When Hf2Rh3 in C2/m is calculated with r2SCAN, the volume per atom is 16.3 Å³/atom.
When MnNi14Zn in Amm2 is calculated with r2SCAN, the volume per atom is 10.8 Å³/atom.
When Li2Ti2Ni2GaAl in P-4m2 is calculated with r2SCAN, the volume per atom is 12.7 Å³/atom.
When Ni2Cu3Al3 intermetallic in P-1, no. 2 is calculated with r2SCAN, the volume per atom is 12.0 Å³/atom.
We ran r2SCAN on La3Ni2Si7 (lanthanum nickel silicide) in Cmmm, no. 65 and found that its volume per atom is 18.6 Å³/atom.
We ran r2SCAN on Ca3Ni2Ge7 (calcium nickel germanide) in Cmmm, no. 65 and found that its volume per atom is 18.8 Å³/atom.
When PuICl in C2/m is calculated with r²SCAN+rVV10, the volume per atom is 32.7 Å³/atom.
When WFePd6 intermetallic in P4/mmm, no. 123 is calculated with r2SCAN, the volume per atom is 14.7 Å³/atom.
When Ba8Sr intermetallic in Cmcm, no. 63 is calculated with r2SCAN, the volume per atom is 65.8 Å³/atom.
When Mg13In3 intermetallic in Amm2, no. 38 is calculated with r2SCAN, the volume per atom is 22.7 Å³/atom.
We ran r2SCAN on Ba8Ga10O5(BO3)12 in P-1, no. 2 and found that its volume per atom is 13.4 Å³/atom.
We ran r2SCAN on La3ScMg4 intermetallic in P4/mmm, no. 123 and found that its volume per atom is 29.4 Å³/atom.
We ran r2SCAN on SrAg2Ta2O7 (strontium silver tantalum oxide) in Immm, no. 71 and found that its volume per atom is 13.9 Å³/atom.
We ran r²SCAN+rVV10 on C12H22O4 in P-1, no. 2 and found that its volume per atom is 7.6 Å³/atom.
When Ba3Au4In2Ga2 intermetallic in P-3m1, no. 164 is calculated with r2SCAN, the volume per atom is 28.7 Å³/atom.
When Na2InGaO4 (sodium indium gallium oxide) in P2/m, no. 10 is calculated with r2SCAN, the volume per atom is 11.3 Å³/atom.
We ran r2SCAN on Ba2Sr5Mg intermetallic in Pbam, no. 55 and found that its volume per atom is 54.5 Å³/atom.
We ran r2SCAN on BaSrDyNbO6 in P-1, no. 2 and found that its volume per atom is 14.6 Å³/atom.
When Ca2Pd3ZnAs4 in P-4m2 is calculated with r2SCAN, the volume per atom is 19.2 Å³/atom.
We ran r2SCAN on Ra2CaCu2HgO6 in P4/mmm, no. 123 and found that its volume per atom is 16.6 Å³/atom.
We ran r²SCAN+U on NaCoCrF6 (sodium cobalt chromium fluoride) in P-31c, no. 163 and found that its volume per atom is 12.6 Å³/atom.
When Er2Pd2In intermetallic in P4/mbm, no. 127 is calculated with r2SCAN, the volume per atom is 21.2 Å³/atom.
When Sr2Ni8P in Amm2 is calculated with r2SCAN, the volume per atom is 14.6 Å³/atom.
When RbLaUS4 (rubidium lanthanum uranium sulfide) in Imma, no. 74 is calculated with r²SCAN+rVV10, the volume per atom is 32.4 Å³/atom.
We ran r2SCAN on Pd5Pt2Ga3 intermetallic in C2/m, no. 12 and found that its volume per atom is 14.7 Å³/atom.
When Cu5Mg4Te3O18 in C2/c, no. 15 is calculated with r²SCAN+U, the volume per atom is 11.1 Å³/atom.
We ran r2SCAN on Sr2Pd6Ge in Fm-3m and found that its volume per atom is 19.1 Å³/atom.
We ran r2SCAN on RaTiSi2O7 in P-1 and found that its volume per atom is 13.8 Å³/atom.
When La3MgP2N6 in P-3m1, no. 164 is calculated with r2SCAN, the volume per atom is 14.4 Å³/atom.
When LiMnTiO4 (lithium manganese titanium oxide) in C2/c, no. 15 is calculated with r²SCAN+U, the volume per atom is 10.6 Å³/atom.
When UIrGa5 intermetallic in P4/mmm, no. 123 is calculated with r2SCAN, the volume per atom is 18.1 Å³/atom. As measured, it has a volume of 17.96 Å³/atom (diffraction).
We ran r2SCAN on Ta7Nb2Rh2 intermetallic in P-1, no. 2 and found that its volume per atom is 17.1 Å³/atom.